Crystal; Space group; System; Functional; Remark; Result; experiment
HfPt2Au; I4/mmm; -1% biaxial strain in the (001) plane; DFT-HSE06; -; atomic volume 16.5 Å³ per atom; -
double perovskite Ba2YSbO6; -; -; DFT-r2SCAN; -; "D_calc 6.436 g/cm³; ⟨d_NN⟩ 2.213 angstrom; unit cell dimension a 8.434 angstrom; average distance from the Y site to its 6 nearest neighbors 2.226 angstrom"; a = 8.403 Å
ordered Ba2ZnAs1.5P0.5; Cm; -; PET-MAD-S 1.6+D3(BJ) (machine-learned potential); -; "transverse wave speed c_T in a polycrystalline solid 1.952 km/s; Debye temperature from elastic constants 210.7 K"; -
SrMgTiPt2; I-4m2; -; MACE-MPA-0 (machine-learned potential); without LO-TO splitting; highest-frequency Γ mode without LO–TO splitting 290 cm-1; -
SrBiS2Cl; C2/m; -; SCAN+rVV10; doubtful: it includes the strain energy of another functional's geometry; E_form -1.49 eV atom⁻¹; -
RhAu; I41/amd; -; DFT-PBEsol; -; magnetic moment 0.42 μB per atom; -
CsGaH2; Cmcm; -; DFT-r2SCAN; -; "D_calc 3.769 g/cm³; ⟨d_NN⟩ 1.976 angstrom; unit cell dimension a 6.083 angstrom; b-axis lattice constant 12.63 angstrom; unit-cell edge length c 4.692 angstrom; average distance from the Cs site to its 6 nearest neighbors 3.014 angstrom"; -
ZnLaPt2Al2; P-3m1; -; DFT-HSE06; -; K_0 111 GPa; -
In2BNAs2; Cm; -; DFT-HSE06; -; density of electronic states g(E) within roughly 0.2 eV on either side of the Fermi level 0.021 states/eV per atom; -
BaCaO2; Pmma; -; DFT-PBEsol; doubtful: two programs disagree under PBEsol; mixing enthalpy with respect to P63/mmc BaO and P63/mmc CaO 159.3 meV per atom; -
Ta2Nb5; I4/mmm; -; DFT-r2SCAN; without LO-TO splitting; highest-frequency Γ mode without LO–TO splitting 215 cm-1; -
HgPtCl6; C2/m; +3% uniaxial strain along [001]; DFT-r2SCAN; -; theoretical E_g^dir 1.615 eV; -
WSeTe; C2/m; -3% biaxial strain in the (100) plane; rVV10; without LO-TO splitting; highest-frequency Γ mode without LO–TO splitting 279 cm-1; -
SrMgAg5; I-4m2; -1.5% uniaxial strain along [001]; DFT-r2SCAN; -; mean transverse strain ε_trans 0.394 %; -
Zn6S3Se2Te; P3m1; -; DFT-PBEsol; without LO-TO splitting; highest-frequency Γ mode without LO–TO splitting 327 cm-1; -
cubic perovskite BaMoO3; -; -1% uniaxial strain along [001]; PET-OMat-S (machine-learned potential); -; minimum optical phonon frequency ω_min at the Γ point (imaginary modes negative) 126.8 cm-1; -